Calculated properties

According to DFT (PBE), Se in P3121 (remark: doubtful: it relaxed to a cell whose proportions differ from the given one's by over 8%) has an elastic stiffness coefficient c13 of 9.45 GPa, an elastic stiffness coefficient c33 of 70.91 GPa, an elastic stiffness coefficient c44 of 12.17 GPa, a Poisson's ratio (Hill) of 0.223, an isotropic aggregate VP of 2.030 km s⁻¹ and a speed of sound (shear waves, polycrystal) of 1.212 km s⁻¹. Experiment gives it a C13 of 26.2 GPa (hexagonal, single crystal, 300 K), a C33 of 83.6 GPa (single crystal), a C44 of 18.3 GPa (single crystal), a Poisson's ratio of 0.27 and a longitudinal speed of sound of 3350 m/s (293 K). Experiment gives Se (amorphous) a transverse speed of sound of 0.96 km/s (290 K).
According to DFT (PBE), BaGeO3 in P6_3mc, #186 has a harmonic average of the effective mass of holes over crystal directions of 2.194 m0 and a total-energy difference E − E_P63/mmc of -1.11 meV atom⁻¹.
According to WC, Cu3Au-type PdAu3 (remark: doubtful) has a Fermi-surface average of vF of 9.122 10⁵ m/s.
At the DFT (r2SCAN) level, stannite Cu2CdSnSe4 in I-42m, #121 (-0.8% biaxial strain in the (001) plane) shows a min. optical phonon freq. at Γ (imag. as negative) of 47.62 cm⁻¹.
According to PBE+D3(BJ), ordered Cd0.5Hg0.5I2 in P-4m2, #115 (-2.25% biaxial strain in the (001) plane) has a V/N of 40 Å3/atom.
According to SCAN, ordered Ta0.4Nb0.6N in P-6m2, #187 (+1.6% biaxial strain in the (0001) plane) (remark: doubtful) has a density of states within about 0.2 eV of the Fermi energy of 0.062 states/eV per atom.
According to hybrid DFT (HSE06), a 2D form of ScTeCl (+2.4% uniaxial strain in its plane, at right angles to a shortest lattice vector) has a computed band gap of 3.0 eV.
At the BLYP level, HfTa3NbC5 in I4mm (+1.5% biaxial strain in the (100) plane) shows a density of states within about 0.2 eV of the Fermi energy of 0.318 states/eV per atom.
At the r²SCAN+D3(BJ) level, Be4CuZn in F-43m, #216 shows a density of states within about 0.2 eV of the Fermi energy of 0.147 states/eV per atom.
At the PBE+U level, EuFe4Pt4Al4 in I4/mmm, #139 shows a net spin moment of 0.2 μ_B/atom.
At the DFT (PBEsol) level, FeTeO4 in Cmmm (remark: not the ground state) shows an E_f of -1.0 eV per atom.
According to LAK, ordered In0.5Ga0.5 in Aem2, #39 (+2.4% uniaxial strain along [001]) has a density of states within about 0.2 eV of the Fermi energy of 0.189 states/eV per atom.
At the PW91 level, FeCo3PdNi3 in P-4m2 (+1.2% uniaxial strain along [001]) shows a net spin moment of 1.2 μ_B/atom.
According to PBE+D3(BJ), ordered In0.5Al0.5P in P3m1, #156 (+0.5% biaxial strain in the (0001) plane) has a computed minimum direct energy gap of 1.251 eV. Measurements on In0.5Al0.5P (alloy, F-43m) find a smallest direct gap of 2.69 eV (film, 5 K).
At the PET-MAD-S 1.6 (machine-learned potential) level, CuZnAs in F-43m (-1% biaxial strain in the (001) plane) shows a V/N of 16 Å3/atom.
At the HSE06@PBE level, SnGeSiS6 in P2 shows a computed band gap of 2.1 eV.